DFT results

| compound | space group | experiment | functional | result |
|---|---|---|---|---|
| Ba2CuTaO6 | Fm-3m | - | HSE06 | calculated smallest direct gap 2.09 eV; calculated band gap with SOC 1.97 eV |
| NaLiSn$_2$Br$_6$ | R3, no. 146 | - | HSE06 | calculated smallest direct gap 3.47 eV; calculated band gap with SOC 3.19 eV; calculated E$_g$^dir (with SOC) 3.21 eV |
| AgGaI$_4$ | I$\bar{4}$, no. 82 | - | HSE06 | calculated smallest direct gap 3.34 eV; calculated band gap with SOC 3.00 eV; calculated E$_g$^dir (with SOC) 3.00 eV |
| C34H24N6O10Zn2 | P-1 | - | HSE06 | calculated smallest direct gap 3.62 eV; calculated band gap with SOC 3.51 eV |
| Na$_2$Rh$_2$GeO$_6$ | C2/m, no. 12 | - | HSE06 | calculated smallest direct gap 3.89 eV; calculated band gap with SOC 3.78 eV |
| Rb$_2$LiGaBi$_2$ | Ibam, no. 72 | - | HSE06 | calculated smallest direct gap 0.82 eV; calculated band gap with SOC 0.19 eV; calculated E$_g$^dir (with SOC) 0.22 eV |
| LaCoN$_3$ | C2/m, no. 12 | - | HSE06 | calculated smallest direct gap 1.81 eV; calculated band gap with SOC 1.36 eV |
| TlAg$_2$CaF$_8$ | P2/m, no. 10 | - | HSE06 | calculated smallest direct gap 0.31 eV |
| KNa$_2$FeH$_6$ | P$\bar{1}$, no. 2 | - | HSE06 | calculated smallest direct gap 3.49 eV |
| KAgPaSe3 | Cmcm | - | HSE06 | calculated smallest direct gap 2.43 eV |
| I-AuBr | I41/amd | - | HSE06 | calculated smallest direct gap 2.45 eV; calculated band gap with SOC 2.13 eV; calculated E$_g$^dir (with SOC) 2.13 eV |
| BaAg$_2$ZnF$_8$ | P$\bar{1}$, no. 2 | - | r2SCAN | calculated smallest direct gap 1.11 eV |
| TlICl4 | Fddd | - | HSE06 | calculated smallest direct gap 3.07 eV; calculated band gap with SOC 2.58 eV; calculated E$_g$^dir (with SOC) 3.05 eV |
| ordered Rb₀.₂₅Li₀.₇₅ZnF₃ | Im3̄ | - | HSE06 | calculated smallest direct gap 6.78 eV; calculated band gap with SOC 6.73 eV |
| Ca$_2$CuFeO$_3$S | P4/nmm, no. 129 | - | HSE06 | calculated smallest direct gap 2.55 eV |
| MnSc$_3$O$_7$ | P2$_1$, no. 4 | - | HSE06 | calculated smallest direct gap 1.78 eV |
| K$_5$AuBr$_4$ | C2/m, no. 12 | - | HSE06 | calculated smallest direct gap 4.00 eV; calculated band gap with SOC 3.91 eV; calculated E$_g$^dir (with SOC) 3.91 eV |
| Rb2LiCuCl4 | Fddd | - | HSE06 | calculated smallest direct gap 4.27 eV; calculated band gap with SOC 4.25 eV |
| 4H-gallium(II) selenide | - | GaSe (P63mc): band gap 3.5 eV (film, 1 layer, 77 K, scanning tunnelling spectroscopy) | GW (G₀W₀@r²SCAN) | calculated smallest direct gap 2.21 eV; QP renormalization factor Z$_{VBM}$ 0.78; QP weight at the CBM 0.80; calculated band gap with SOC 2.19 eV; calculated E$_g$^dir (with SOC) 2.19 eV |
| Pu2HBr3 | C2/m | - | HSE06 | calculated smallest direct gap 0.16 eV |
| C14H11EuN2O11 | P-1 | - | HSE06 | calculated smallest direct gap 2.87 eV |
| K3NaOs2O9 | P63/mmc | - | HSE06 | calculated smallest direct gap 0.58 eV |
| Tl$_2$PdBrCl$_3$ | Amm2, no. 38 | - | r²SCAN+rVV10 | calculated smallest direct gap 1.49 eV; calculated band gap with SOC 0.82 eV |
| Ba$_3$Fe$_3$Se$_7$ | P6$_3$mc, no. 186 | - | HSE06 | calculated smallest direct gap 2.05 eV |